Calculated properties

tetragonal TiZnIn2 (No. 123) by TPSS -> density of states within about 0.2 eV of the Fermi energy 0.346 states/eV per atom, mean carrier speed at the Fermi energy 5.824 10⁵ m/s
MgSc2ZrO6 (R3) by SevenNet-0 (machine-learned potential) -> bulk modulus K 157 GPa
orthorhombic In3AlP2As2 (No. 38) by HSE06 -> theoretical min. direct gap 1.288 eV
rhombohedral PbMgC2O6 (No. 148) by HSE06 -> theoretical energy gap 5.71 eV
rhombohedral KIrF6 (potassium hexafluoroiridate(V)) (No. 166) by r2SCAN (remark: doubtful) -> conduction-band effective mass 6.19 m_0
monoclinic PdSeO3 (palladium selenite) (No. 11), -0.8% biaxial strain in the (001) plane by HSE06 -> theoretical energy gap 2.76 eV [experimental value: PdSeO3 (P21/m): optical gap = 2.71 eV (nanostructure, 2 layers, UV-vis absorption)]
monoclinic Pb2SeS (No. 12) by PBEsol -> lowest zone-centre optic mode frequency (negative when imaginary) 39.94 cm-1
trigonal PbZnSSe (No. 156) by r2SCAN -> conduction-band effective mass 0.22 m_0
cubic GaTaO4 (gallium tantalate) (No. 216) by PBEsol (remark: doubtful) -> hole effective mass (harmonic mean over directions) 3.516 m_0
orthorhombic BaSrSb2O4Cl2 (No. 38) by GAM -> conduction-band effective mass 0.84 m_0
KLiBe2Sb2 (P-3m1) by PBEsol -> bulk modulus K 38 GPa
orthorhombic InGaAl2N4 (No. 25) by HSE06 -> theoretical energy gap 2.98 eV
hexagonal MoTaSe4 (No. 187) by r2SCAN+D3(BJ) -> lowest zone-centre optic mode frequency (negative when imaginary) 21.50 cm-1
orthorhombic Mg2ZnCu2O5 (No. 44) by r2SCAN -> theoretical density 4.591 g/cm³, average nearest-neighbor distance ⟨dNN⟩ 1.952 Å, cell parameter a 3.166 Å, lattice parameter b 15.60 Å, lattice parameter c 4.705 Å, average nearest-neighbor distance at the 4-coordinate Cu site 1.969 Å
Sc6CuAuIn4 (I4/mmm) by LDA (remark: doubtful: it includes the strain energy of another functional's geometry) -> formation energy per atom -0.52 eV atom⁻¹
tetragonal FeCoSi4 (No. 97) by PBEsol -> cell volume per atom 11.9 Å3/atom